DFT results

PET-OMAD-S (machine-learned potential) run on PbK₂PBr (Cmmm) finished: volume per atom = 34 Å^3/atom
PET-OMAD-S (machine-learned potential) run on VTaO₅ (I4mm) finished: volume per atom = 17 Å^3/atom; vs observed: VTaO5 (Pnma): volume = 16.19 Å³/atom (diffraction)
DFT (PBEsol) run on MoWN₂ (P3m1), +1.5% axial strain in the [0001] direction finished: lattice parameter a = 2.887 Å, lattice parameter c = 6.405 Å, density = 11.06 g/cc, average nearest-neighbor distance = 1.998 Å, minimum first-shell distance around N = 1.987 Å, maximum first-shell bond length around nitrogen = 2.062 Å
SevenNet-l3i5 (machine-learned potential) run on Ru₂P (P6̄2m) (remark: without LO-TO splitting) finished: highest-frequency Γ mode without LO–TO splitting = 452 cm^-1